First-principles data

* ordered Sr₀.₂₅Ca₀.₇₅HfO₃ in Pm, No. 6: r²SCAN net magnetic moment 0.00 μB per atom
* Ti₉GeO₂₀ in I4̄, No. 82: r2SCAN+U net magnetic moment 0.00 μB per atom
* L12 PdCu3 in Pm-3m: r²SCAN volume 12.4 Å³ per atom [experiment: volume 12.56 Å³/atom (diffraction)]
* beta-PdCu: r²SCAN shear modulus 49.9 GPa, Young's modulus 137 GPa